Computed values

At the PBEsol level, WMoO6 (space group R3m) (+2% uniaxial strain along [0001], other dimensions held) (remark: without LO-TO splitting) shows a top zone-centre optical mode of 1023 cm^-1. At the MACE-MPA-0 (machine-learned potential) level, orthorhombic Si2CN4 (space group Aea2) (+1.5% [001]/[100] shear strain) shows an E(ε) − E(0) of 0.708 meV atom⁻¹ and a shearing stress of 1.111 GPa. According to DD-RSH-CAM, hexagonal sodium zinc phosphide NaZnP (space group P63/mmc) has a theoretical smallest valence-to-conduction band gap at the same k-point of 1.956 eV. At the LDA level, monoclinic CdPbCaO2ICl (space group Cm) (remark: doubtful: it includes the strain energy of another functional's geometry) shows a formation energy from the elements of -1.78 eV/atom. At the HISS level, monoclinic Ca2Mg3Pd2 intermetallic (space group C2/m) (under biaxial strain of +2% in the (001) plane) shows a cell volume per atom of 23.9 Å^3/atom. At the r²SCAN level, orthorhombic lutetium copper selenide LuCuSe2 (space group Pnma) (remark: without LO-TO splitting) shows a top zone-centre optical mode of 235 cm^-1. At the r²SCAN level, tetragonal Ru2SrGeP (space group I4mm) shows a ρ_ab (phonon-limited, 300 K) of 25.02 uOhm cm, a c-axis resistivity due to electron-phonon scattering at 300 K of 19.04 uOhm cm, a total EPC strength λ of 0.312 and a mean free path of electrons at 300 K of 7.749 nm. According to MACE-MPA-0 (machine-learned potential), monoclinic Al5Sb3As2 (space group Cm) (remark: without LO-TO splitting) has a top zone-centre optical mode of 312 cm^-1. At the PET-MAD-S 1.6 (machine-learned potential) level, tetragonal Cu3Sn intermetallic (space group I4/mmm) shows a cell volume per atom of 14.1 Å^3/atom. In the lab, Cu3Sn (Cmcm) shows a volume of 14.29 Å³/atom (293 K, diffraction). According to PBEsol, monoclinic cesium strontium tin sulfide Cs2SrSn2S4 (space group C2/m) has a formation energy from the elements of -1.15 eV/atom. According to vdW-DF-cx, monoclinic Cd2ZnGe3As6 (space group C2) has a theoretical bandgap of 0.00 eV. At the PBEsol level, Sr3S2Se (space group P-3m1) shows a hole effective mass (harmonic mean over directions) of 0.511 m_0, a modulus of rigidity (Hill average) of 32.68 GPa, a Hill-averaged Young's modulus of 80.65 GPa, an elastic modulus C11 of 91.53 GPa and an elastic modulus C12 of 25.89 GPa. According to PBEsol, tetragonal LuMgTi4Co6 intermetallic (space group I4/mmm) has an electronic DOS in a window of about ±0.4 eV centered on the Fermi energy of 0.834 states/eV per atom, a spin polarization near E_F of 1.04 %, a modulus of rigidity (Hill average) of 55.28 GPa, a Hill-averaged Young's modulus of 147.7 GPa, an elastic modulus C11 of 232.3 GPa and an elastic modulus C12 of 94.46 GPa. According to PBEsol, orthorhombic HfSnSi2O8 (space group Cmmm) has an isotropic aggregate V_S of 4.464 km s⁻¹ and an elastic-constant Debye temperature T_D of 686.2 K. At the r²SCAN level, trigonal Si5C (space group P3m1) (under an applied pressure of 6 GPa) shows a cell volume per atom of 15.9 Å^3/atom. According to r²SCAN+rVV10+SOC, alpha-MoB (under biaxial strain of +0.8% in the (100) plane) has an electronic DOS in a window of about ±0.2 eV centered on the Fermi energy of 0.322 states/eV per atom, an E(ε) − E(0) of 2.637 meV atom⁻¹ and an average of the two in-plane principal stresses (tension taken as positive) of 5.070 GPa. At the r²SCAN level, tetragonal IrNiSn4 intermetallic (space group P4/mmm) shows a cell volume per atom of 20.7 Å^3/atom. According to HSE06+D3(BJ), trigonal TaHf2Se3Te3 (space group P3m1) has a formation energy from the elements of -1.02 eV/atom. According to r²SCAN, Na2BiInS4 (space group P2/m) has a formation energy from the elements of -0.99 eV/atom. According to r²SCAN, Ba2SiGe (space group Amm2) has a calculated density of 4.821 g/cc, a mean NN distance of 3.003 angstrom, a lattice parameter a of 4.230 angstrom, a b-axis lattice constant of 5.082 angstrom, a unit-cell parameter c of 12.03 angstrom and an average distance from the Si site to its 2 nearest neighbors of 2.574 angstrom. At the Stillinger-Weber (force field) level, orthorhombic Zn5SSe3Te (space group Imm2) shows a modulus of rigidity (Hill average) of 31.52 GPa, a Hill-averaged Young's modulus of 83.23 GPa, an isotropic Poisson ratio (VRH) of 0.320, a polycrystalline P-wave velocity of 4.822 km s⁻¹, an isotropic aggregate V_S of 2.481 km s⁻¹ and an elastic-constant Debye temperature T_D of 288.9 K. According to HSE06, Co4Al3Sn (space group P4/mmm) has a lowest zone-center optical phonon frequency (negative if imaginary) of 77.80 cm^-1. According to HSE06, Ba2GaBiO6 (space group Fm-3m) (remark: doubtful) has a hole effective mass (harmonic mean over directions) of 1.008 m_0. At the r²SCAN level, orthorhombic BiInOTe (space group Cmme) (under an applied pressure of 1.5 GPa) shows a lattice parameter a of 5.733 angstrom, a b-axis lattice constant of 5.695 angstrom, a unit-cell parameter c of 11.71 angstrom, a calculated density of 8.118 g/cc, a mean NN distance of 2.676 angstrom and an average distance from the In site to its 6 nearest neighbors of 2.956 angstrom. According to r²SCAN, stannite HgCu2SiTe4 (space group I-42m) (uniaxial strain ∥ [100]: -0.8%) has an E(ε) − E(0) of 0.235 meV atom⁻¹ and an applied uniaxial stress (σ > 0 for tension) of -0.336 GPa. According to B3PW91, rhombohedral Lu2MgGeO6 (space group R3) (in the MgIn2GeO6 lattice) has a theoretical bandgap of 6.33 eV. At the PBEsol level, monoclinic Zn2Pb2S3Te (space group Pm) shows a formation energy from the elements of -0.51 eV/atom. According to AM05, monoclinic Nb5W intermetallic (space group C2/m) has an electronic DOS in a window of about ±0.2 eV centered on the Fermi energy of 1.209 states/eV per atom. At the HSE06 level, orthorhombic Y2ZnAl intermetallic (space group Amm2) (remark: doubtful: it includes the strain energy of another functional's geometry) shows a formation energy from the elements of -0.43 eV/atom. According to PBEsol, RbCl2F (space group P4/mmm) has a cell volume per atom of 26.6 Å^3/atom. According to r²SCAN, tetragonal chromium iron iridium nitride Cr5FeIr2N2 (space group I4/mmm) (remark: doubtful: the cells may be in different spin or electronic states, so their differences needn't come from the stated change) has a cell volume per atom of 11.7 Å^3/atom. At the revTPSS level, tetragonal MnRh2Sn intermetallic (space group I4/mmm) (remark: doubtful: it includes the strain energy of another functional's geometry) shows a formation energy from the elements of -0.53 eV/atom.